Computed values

Formula, Space group, System, expt., Method, Result
cubic MgBe3Te4, "P-43m, no. 215", -, -, DFT (LDA), maximum zone-centre phonon frequency ω_max of the modelled cell 491.4 cm-1; excess enthalpy over a mechanical mixture of F-43m BeTe and F-43m MgTe 67.85 meV atom⁻¹
rhombohedral CsYSeTe, "R3m, no. 160", on the lattice of CsAcSeTe, -, MS-B86bl, calculated energy gap 2.27 eV
tetragonal Y3ScCu4, "P4/mmm, no. 123", -, -, DFT-PBEsol, lowest optical-branch frequency at the BZ center (negative for an imaginary mode) 59.89 cm-1
tetragonal ScY3Ag2, "P4/mmm, no. 123", -, -, AM05, calculated energy gap 0.00 eV
trigonal ordered Si0.5Ge0.5, "P3m1, no. 156", +3% biaxial strain in the (0001) plane, -, GFN1-xTB (tight binding), mean atomic volume 24.2 Å3/atom
B1 CaO, -, -2% biaxial strain in the (111) plane, "unstrained CaO (Fm-3m): volume 13.92 Å³/atom (298 K, diffraction)", PET-OMAD-S (machine-learned potential), mean atomic volume 13.1 Å3/atom
trigonal In4N2PSb, "P3m1, no. 156", -3% biaxial strain in the (0001) plane, -, DFT-PBEsol, lowest optical-branch frequency at the BZ center (negative for an imaginary mode) 11.29 cm-1
CsH2I, Pmmn, -, -, DFT-PBEsol, lowest optical-branch frequency at the BZ center (negative for an imaginary mode) -156.9 cm-1; mean clamped-ion dielectric constant 2.951; directionally averaged long-wavelength refractive index 1.718
monoclinic ordered In0.6Ga0.2Al0.2N, "Cm, no. 8", -, -, PET-OMat-S+D3(BJ) (machine-learned potential), formation energy per atom -0.42 eV atom⁻¹
cubic ordered Ba0.25Ca0.75Se, "Pm-3m, no. 221", -, -, DFT (r2SCAN), hole effective mass (harmonic mean over directions) 0.459 m₀; GH 30.45 GPa; modulus of elasticity (Hill average) 75.19 GPa; maximum zone-centre phonon frequency ω_max of the modelled cell 190.1 cm-1; excess enthalpy over a mechanical mixture of Fm-3m BaSe and Fm-3m CaSe 96.55 meV atom⁻¹; νH 0.235
orthorhombic Ca2Ag3Au3Ga4, "Imm2, no. 44", -, -, hybrid DFT (HSE06), formation energy per atom -0.39 eV atom⁻¹
monoclinic BeZn4Se2Te3, "Cm, no. 8", at 1 GPa, -, evGW0@r2SCAN, calculated direct band gap 2.692 eV